DFT results

We ran optB88-vdW on rhombohedral Au<sub>3</sub>Sr<sub>2</sub>Si (space group No. 166) and found that its lowest q = 0 optical phonon frequency ν<sub>opt</sub> (minus sign if imaginary) is 29.45 cm-1.
When ZrS2 (P-3m1) is measured, the highest zone-centre phonon is 335 cm⁻¹ (Raman at room temperature). When hexagonal ZrS<sub>2</sub> (space group No. 186) is calculated with HSE06+D3 (remark: without LO-TO splitting), the maximum zone-center phonon frequency (no LO-TO splitting) is 362 cm-1.
We ran LDA+SOC on orthorhombic GeSi<sub>5</sub> (space group No. 44) and found that its calculated band gap E<sub>g</sub> is 0.42 eV.
We ran DFT-r2SCAN on trigonal ordered Rb<sub>0.5</sub>K<sub>1.5</sub>NaP (space group No. 156) and found that its mean atomic volume is 31.2 Å³/atom.
We ran DFT-r2SCAN on tetragonal Ag<sub>3</sub>Pd<sub>4</sub> (space group No. 139) and found that its D<sub>calc</sub> is 11.23 g/cc, its average distance from each atom to its closest neighbor is 2.786 Å, its a is 2.800 Å, its cell parameter along the c axis is 28.26 Å and its average nearest-neighbor distance at the 12-coordinate Pd site is 2.803 Å.
We ran rSCAN on cubic Nb<sub>3</sub>TiC<sub>4</sub> (space group No. 221) and found that its mean atomic volume is 11.1 Å³/atom.
We ran DFT-HSE06 on cubic AuRuHfMg (space group No. 216) and found that its calculated band gap E<sub>g</sub> is 0.00 eV.
When orthorhombic VNa<sub>2</sub>I<sub>3</sub>F (space group No. 71) is calculated with DFT-PBEsol, the calculated band gap E<sub>g</sub> is 0.00 eV.
When WSrO4 (I41/a) is measured, the highest zone-centre phonon is 921 cm⁻¹ (room-temperature Raman scattering). When tetragonal WSrO<sub>4</sub> is calculated with DFT-r2SCAN (remark: without LO-TO splitting), the maximum zone-center phonon frequency (no LO-TO splitting) is 933 cm-1.
We ran MACE-MPA-0 (machine-learned potential) on monoclinic SrSi<sub>4</sub>O<sub>9</sub> (space group No. 5) (remark: without LO-TO splitting) and found that its maximum zone-center phonon frequency (no LO-TO splitting) is 994 cm-1.
When orthorhombic AgBaO<sub>2</sub> (space group No. 63) is calculated with DFT-HSE06, the density of states within about 0.2 eV of the Fermi energy is 0.301 states/eV per atom.
We ran DFT-r2SCAN on Ca4TeSI2 (space group P2/m) and found that its D<sub>calc</sub> is 3.953 g/cc, its average distance from each atom to its closest neighbor is 2.961 Å, its a is 7.581 Å, its b lattice parameter is 4.328 Å, its cell parameter along the c axis is 7.755 Å and its conventional unit cell angle β is 108.7 degrees.
We ran r2SCAN+D3(BJ)-ATM on trigonal Ta<sub>3</sub>NaK<sub>2</sub>O<sub>9</sub> (space group No. 164) and found that its effective mass of electrons is 0.42 mₑ.
When ZrPt6Al (space group P4/mmm) is calculated with DFT-r2SCAN, the ΔH<sub>f</sub> is -0.93 eV/atom.
When monoclinic ordered Rb<sub>0.5</sub>K<sub>0.5</sub>TlBr<sub>0.5</sub>Cl<sub>1.5</sub> (space group No. 6) is calculated with DFT-PBEsol (remark: without LO-TO splitting), the maximum zone-center phonon frequency (no LO-TO splitting) is 146 cm-1.
When monoclinic TiSiC<sub>2</sub> (space group No. 8) is calculated with DFT-PBEsol, the hole effective mass (harmonic mean over directions) is 1.544 mₑ, the Hill-averaged shear modulus G<sub>H</sub> is 65.36 GPa, the isotropic Young's modulus in the Voigt–Reuss–Hill (VRH) scheme is 176.0 GPa, the ν<sub>H</sub> is 0.347 and the longitudinal wave velocity of the polycrystalline aggregate is 8.816 km/s.
When trigonal Zn<sub>3</sub>HgCd<sub>2</sub>Te<sub>6</sub> (space group No. 156) is calculated with DFT-HSE06 (remark: doubtful: it includes the strain energy of another functional's geometry), the ΔH<sub>f</sub> is -0.53 eV/atom.
We ran PBEsol+DMFT on tetragonal VW<sub>3</sub>GeSi<sub>7</sub> (space group No. 99) and found that its calculated band gap E<sub>g</sub> is 0.00 eV.
When hexagonal RhBa<sub>2</sub> (space group No. 186) is calculated with DFT-PBEsol, the bulk modulus is 13 GPa.
When orthorhombic Al<sub>4</sub>AuRhY<sub>2</sub> (space group No. 38) is calculated with DFT-HSE06 (remark: doubtful: it includes the strain energy of another functional's geometry), the ΔH<sub>f</sub> is -0.89 eV/atom.
When SnGe2Si5 (space group Pmm2) (-3.6% biaxial strain in the (100) plane) is calculated with GFN1-xTB (tight binding), the lowest q = 0 optical phonon frequency ν<sub>opt</sub> (minus sign if imaginary) is 39.39 cm-1.
When orthorhombic ZnBeSeTe (space group No. 25) (ε_[001] = +1%, uniaxial) is calculated with DD-r2SCANH, the calculated min. direct gap is 2.611 eV.
We ran BEEF-vdW on Bi2TlO4F (space group C2/m) and found that its calculated band gap E<sub>g</sub> is 1.58 eV.
When tetragonal Ag<sub>2</sub>ScY (space group No. 123) is calculated with r2SCAN+D3(BJ), the ΔH<sub>f</sub> is -0.30 eV/atom.